Simulation summary

orthorhombic Al3As2P (No. 44) by PET-OMat-S (machine-learned potential) (remark: without LO-TO splitting) -> highest Γ-point phonon frequency 409 cm-1
orthorhombic MoSSe3W (No. 31) by PET-MAD-S 1.6+D3(BJ) (machine-learned potential) (remark: without LO-TO splitting) -> highest Γ-point phonon frequency 410 cm-1
monoclinic CNa2O3 (No. 12), +1.5% biaxial strain in (001), no Poisson relaxation by r²SCAN (remark: without LO-TO splitting) -> highest Γ-point phonon frequency 1442 cm-1 [expt.: CNa2O3 (C2/m): highest zone-centre phonon = 1425 cm⁻¹ (film, 80 K, infrared absorption)]
trigonal CdMgSSe (No. 156) by MACE-MPA-0 (machine-learned potential) (remark: without LO-TO splitting) -> highest Γ-point phonon frequency 278 cm-1
orthorhombic Cu3Ni3Sn2 (No. 25) by PET-OMat-S (machine-learned potential) (remark: without LO-TO splitting) -> highest Γ-point phonon frequency 235 cm-1
tetragonal HfO6Pb2Zr (No. 87) by SevenNet-0 (machine-learned potential) (remark: without LO-TO splitting) -> highest Γ-point phonon frequency 767 cm-1
tetragonal O6Pb2SbSc (No. 123) by MACE-MPA-0 (machine-learned potential) (remark: without LO-TO splitting) -> highest Γ-point phonon frequency 735 cm-1
Cd2AsI (P3m1), +1.5% shear strain between [0001] and [1-100] by revPBE+D3 (remark: without LO-TO splitting) -> highest Γ-point phonon frequency 217 cm-1
rhombohedral N2SiZn (No. 166) by PET-OMAD-S+D3(BJ) (machine-learned potential) (remark: without LO-TO splitting) -> highest Γ-point phonon frequency 750 cm-1
cubic NY (No. 225), same cell size and shape as LuN by r²SCAN (remark: without LO-TO splitting) -> highest Γ-point phonon frequency 262 cm-1
Cu2InGaO4 (P-3m1), +1.2% biaxial strain in the (0001) plane by GGA-PBE (remark: without LO-TO splitting) -> highest Γ-point phonon frequency 688 cm-1
tetragonal Ba2O6TiZr (No. 99), +2% strain along [100], no Poisson relaxation by PET-MAD-S 1.6 (machine-learned potential) (remark: without LO-TO splitting) -> highest Γ-point phonon frequency 715 cm-1